Computed values

## BAs in P3m1, sheet, 3 ML
PW91 results
ionization energy: 5.00 eV

## RbLaO2 in R-3m, (11-20) facet, 3.8 Å thick
GGA-PBE results
ionization energy: 3.36 eV

## wurtzite GaN in P63mc, (10-10) surface, 11.0 Å film
HSE06@PBE results
ionization energy: 6.53 eV
measured: GaN (P63mc): ionisation energy 7.5 eV (p-type; sum of electron affinity and band gap)

## ScIn2Al3N6 in P31m, (10-10) facet, 9.8 Å thick
GGA-PBEsol results
ionization energy: 5.48 eV

## layered hexagonal AlN, (10-10) facet, 8.6 Å thick
revPBE+D3 results
ionization energy: 4.66 eV
measured: AlN (P63mc): ionisation energy 9.5 eV (air-exposed epitaxial film, unchanged after sputter and anneal, synchrotron ARUPS)

## Ge5C3 in Cm, (010) facet, 5.0 Å thick
rev-vdW-DF2 results
ionization energy: 4.88 eV

## cubic SrF2 in Fm-3m, (311) surface, 5.3 Å film
GGA-PBE results
ionization energy: 6.17 eV
measured: SrF2 (Fm-3m): ionisation energy 10.96 eV (printed as work function, counted from valence band top)

## Ga2AlAs3 in Imm2, (100) surface, 4.1 Å film
PBEsol+D3(BJ) results
ionization energy: 5.31 eV

## zinc-blende GaP, (110) facet, 9.7 Å thick
rSCAN results
ionization energy: 5.67 eV
measured: ionisation energy 6.01 eV ((110) face)

## CsPbBr3 in I4/mcm, (100) surface, 4.2 Å film
LDA results
ionization energy: 6.23 eV
measured: CsPbBr3 (Pnma): ionisation energy 5.8 eV (film)

## CaF2, (010) film, about 7 Å thick, with H for the outermost F
PBEsol+D3(BJ) results
ionization energy: 5.71 eV

## Al2NP in P3m1, (11-20) facet, 3.5 Å thick
GGA-PBE results
ionization energy: 5.69 eV

## ordered SnSe1.25S0.75 in Cm, sheet, 2 ML
LDA results
remark: doubtful
ionization energy: 6.21 eV

## ordered Ge0.75Si0.25 in P63mc, (10-10) facet, 13.9 Å thick hydrogen-passivated film
GGA-PBE results
ionization energy: 4.38 eV

## BiSbSTe2 in R3m, sheet, 2 layers
HSE03 results
remark: doubtful
ionization energy: 6.16 eV

## VF4, sheet
RPBE results
ionization energy: 7.37 eV